DFT results

rVV10 predicts that AlB<sub>3</sub>N<sub>2</sub>P<sub>2</sub> [Pmm2] has an energy of formation of 0.04 eV per atom.
In the lab, ZrGeO4 (I41/a) shows a volume of 10.41 Å³/atom (diffraction). DFT-PBE predicts that ZrGeO<sub>4</sub> [P-4m2] has a volume of 10.9 Å³ per atom.